[PBE0@PBE] ZrPb2O6 in No. 21, under 1.5 GPa: theoretical band gap E_g = 4.05 eV
[PBEsol] Ba2NiWO6 in No. 225: theoretical band gap E_g = 0.91 eV [measured: band gap = 3.2 eV (powder, UV-visible diffuse reflectance)]
[GLLB-SC] K2NaGaP2 in No. 72, -1.5% axial strain in the [010] direction (remark: doubtful: the k-points may have missed a band edge, or a crossing of bands): theoretical band gap E_g = 3.09 eV
[PBEsol] InAl3 in No. 187: theoretical band gap E_g = 0.00 eV
[PBEsol] Ga3AlO6 in No. 146, +1.5% axial strain along [0001] at fixed cross-section: theoretical band gap E_g = 3.15 eV [measured: Al0.5Ga1.5O3 (alloy, monoclinic beta, C2/m): band gap = 5.15 eV (film, XPS energy loss onset)]
[PBE0] GeSi3O8 in No. 10, -2.4% axial strain in the [100] direction: theoretical band gap E_g = 6.31 eV
[PBE] hexagonal CdTe: theoretical band gap E_g = 0.76 eV [measured: CdTe (P63mc): band gap = 1.47 eV (film, UV-Vis absorption)]
[HSE06] K2ClBr in No. 12, shear strain of +2.25% between the [100] and [010] directions: theoretical band gap E_g = 5.84 eV
[PBEsol] Pd3Mn in No. 221, fixed Ni3Mn cell: theoretical band gap E_g = 0.00 eV
[r2SCAN+rVV10] Mg2Sn3O8 in P63mc: theoretical band gap E_g = 2.47 eV
[revPBE] ZnAl2S4, nanosheet: theoretical band gap E_g = 1.76 eV
[PBE] Li2TaNbO6 in No. 148: theoretical band gap E_g = 2.79 eV
[PBEsol] Li2VCoS4 in No. 12: theoretical band gap E_g = 0.00 eV
[PW91] TaNb3N4 in No. 187, +0.75% axial strain in the [0001] direction: theoretical band gap E_g = 0.00 eV
[HSE06@PBE] ZrSiO4 in No. 65: theoretical band gap E_g = 3.40 eV [measured: ZrSiO4 (body-centred tetragonal, I41/amd): band gap = 6.5 eV (approximate experimental value)]
[HSE06@PBE] GaB5N6 in No. 189, (11-20) plane strained biaxially by -2.4%: theoretical band gap E_g = 5.17 eV
[PBEsol] Sr2HfSnO6 in No. 123, under 6 GPa: theoretical band gap E_g = 3.98 eV
[revPBE] TiF2 in Fm-3m: theoretical band gap E_g = 0.64 eV
[r2SCAN+rVV10] Sn2HfSiO8 in No. 3: theoretical band gap E_g = 3.28 eV
[HSE06] ScInN2 in No. 123, +3.6% axial strain in the [110] direction: theoretical band gap E_g = 1.18 eV
[PBE] NaSrIn3P4 in P-43m: theoretical band gap E_g = 0.29 eV
[HSE06@PBE] Cd3Se3O10 in No. 4: theoretical band gap E_g = 4.89 eV [measured: band gap = 4.39 eV (298 K, UV-vis diffuse reflectance)]
[GW (G0W0@LDA)] Mg3PSb in P3m1, at 6 GPa: theoretical band gap E_g = 1.07 eV
[PBEsol] Sr2BiNbO6 in Pmm2, on the lattice of Ba2BiNbO6: theoretical band gap E_g = 1.52 eV
[PBE0@PBE] AgInSTe in No. 5, ordered, space group C2 (remark: doubtful: the gap is so narrow that the bands may be crossed or inverted): theoretical band gap E_g = 0.10 eV
[PBE+D3(BJ)] CdZnS2 in No. 156, (0001) plane strained biaxially by -1.5%: theoretical band gap E_g = 1.22 eV
[LDA] In3CuSn in Cm: theoretical band gap E_g = 0.00 eV
[PBEsol] MgCo3O4 in No. 10, -1.2% axial strain in the [010] direction: theoretical band gap E_g = 0.00 eV
[GW (G0W0@PBE)] InAl2N3 in No. 156, fixed GaAl2N3 cell: theoretical band gap E_g = 2.67 eV
[SCAN] Hf2ZrSiO8 in No. 3: theoretical band gap E_g = 4.18 eV
[HSE06@PBE] MgAl2ZrO6 in R32, at 4.5 GPa: theoretical band gap E_g = 5.67 eV
[PBEsol] MgCdSeTe in Pmm2: theoretical band gap E_g = 1.13 eV